Calculated properties

DFT (r2SCAN) gives Zr2RuSi2 (C2/m) a net moment of 0.00 μB/atom. DFT (r2SCAN) gives cubic ordered Ga0.75Al0.25P (No. 215) a density of 3.68 g/cm³, an energy above competing phases of 3 meV/atom and a cohesive energy of 3.79 eV/atom. Boltzmann equation in the hybrid HSE06 gives orthorhombic Cd3Te2S (No. 36) (temperature: 300) a mean lattice thermal conductivity at 300 K by the Boltzmann equation in HSE06 of 4.28 W/(m K), a lattice thermal conductivity in its worst direction at 300 K by the Boltzmann equation in HSE06 of 4.03 W/(m K), a ratio of the best direction's lattice thermal conductivity to the worst's at 300 K by the Boltzmann equation in HSE06 of 1.16, a mean width of the phonons, as a share of their frequency, at 300 K by the Boltzmann equation in HSE06 of 1.59 % and a share of the lattice thermal conductivity that is tunnelling between modes at 300 K by the Boltzmann equation in HSE06 of 1.90 %. DFT (r2SCAN) predicts that hexagonal HfTaAlC (No. 186) has a calculated band gap of 0.00 eV. DFT (r2SCAN) gives BaPdO3 (Pm-3m) a density of 7.25 g/cm³, an energy above competing phases of 181 meV/atom, a cohesive energy of 4.41 eV/atom and a states at Fermi level of 0.89 per eV per atom. DFT (r2SCAN) gives pyroxene-type BiGaO3 a lattice thermal conductivity along a at 300 K by the Boltzmann equation in r2SCAN of 4.01 W/(m K), a lattice thermal conductivity along b at 300 K by the Boltzmann equation in r2SCAN of 3.09 W/(m K), a lattice thermal conductivity along c at 300 K by the Boltzmann equation in r2SCAN of 1.86 W/(m K), a free path beyond which half of the heat is carried at 300 K by the Boltzmann equation in r2SCAN of 14.1 nm, a mean lattice thermal conductivity with one isotope of each element at 300 K by the Boltzmann equation in r2SCAN of 3.00 W/(m K) and a share of the heat-carrying phonons' scattering that is by four-phonon collisions at 300 K by the Boltzmann equation in r2SCAN of 12.3 %. DFT (r2SCAN) predicts that monoclinic BiRuO4 (No. 15) has a volume of 12.4 Å³/atom. DFT (r2SCAN) gives orthorhombic BaMg5Al2(130) surface (No. 71) a surface energy of 0.79 J/m2. DFT (r2SCAN) gives tetragonal CrAu4 (No. 87) a net moment of 0.00 μB/atom. phonons at Γ and the response to a field (r2SCAN) predicts that monoclinic Ag2CdGeTe4 (No. 7) (temperature: 600, bands: hse06, carriers: holes, doping: 19) has a static permittivity, as AMSET was given it of 12.5 and a polar phonon's effective energy of 17 meV. an optimally tuned hybrid (PBE-based, with a spin-orbit correction) gives ZrSnO4 (Cmmm) a calculated excess of the least direct gap over the band gap, by the optimally tuned hybrid of 0.00 eV. DFT (r2SCAN) predicts that monoclinic Fe8In2Si(112) surface (No. 12) has a work function of 4.57 eV. r2SCAN+rVV10 gives cubic PmSe (No. 225) (remark: 4f levels left out) a calculated band gap of 0.00 eV. r2SCAN+rVV10 predicts that Sn2SiTe6 (C2/c) has a shear modulus of 9 GPa and a Young's modulus of 23 GPa. DFT (r2SCAN) predicts that hexagonal ScCo6Ge6 (No. 191) has an energy of formation of -0.21 eV/atom. HSE06, on the structure from B3LYP, of the electrons alone, at long wavelengths gives rhombohedral calcium titanate (No. 167) a refractive index in HSE06 of 2.246 and a birefringence in HSE06 of 0.017. Experiment gives CaTiO3 (perovskite, Pnma) a refractive index of 2.38 (at 589 nm, mean index). Experiment gives CaTiO3 (perovskite, orthorhombic, Pnma) a size of the birefringence of 0.002 (single crystal, at 589 nm). DD-RSH-CAM with spin-orbit coupling predicts that zircon-type ZrSiO4 has a calculated excess of the least direct gap over the band gap by DD-RSH-CAM of 0.32 eV. Boltzmann equation in r2SCAN+U predicts that calcite-type vanadium borate (No. 167) has a mean width of the phonons, as a share of their frequency, in r2SCAN+U at 300 K of 0.6 %. DFT (r2SCAN) gives hexagonal vanadium diboride a volume of 7.8 Å³/atom. In experiments on VB2 (P6/mmm), the volume is 7.93 Å³/atom (295 K, diffraction). hybrid DFT (HSE06) predicts that orthorhombic Cs2MgS2 (No. 72) has a calculated least direct gap of 4.01 eV, a density of 3.47 g/cm³ and an energy above competing phases of -40 meV/atom. DFT (r2SCAN) gives trigonal BaMg2Cl6 (No. 162) a shear modulus of 13 GPa and a Young's modulus of 35 GPa. strained cells' levels (r2SCAN, without spin-orbit coupling) predicts that monoclinic Al2Si2O7 (No. 15) has a holes' deformation potential of 2.2 eV. r2SCAN+rVV10, harmonic predicts that monoclinic Rb2Sb4S7 (No. 14) has a lowest optical phonon at Γ (negative if imaginary) by r2SCAN of -25 cm⁻¹, a highest phonon at Γ without the LO shift by r2SCAN of 349 cm⁻¹, a lowest phonon among the waves that double the cell (negative if imaginary) by r2SCAN of -37 cm⁻¹, a most imaginary phonon (negative, or 0 if there is none) by r2SCAN of -37 cm⁻¹ and a top of the phonon spectrum by r2SCAN of 351 cm⁻¹. the Bethe-Salpeter equation for an X-ray absorption spectrum (on r2SCAN's bands) gives monoclinic BeGeAsP (No. 9) a cross-section at the first peak of the P K edge by the Bethe-Salpeter equation of 0.30 Mb.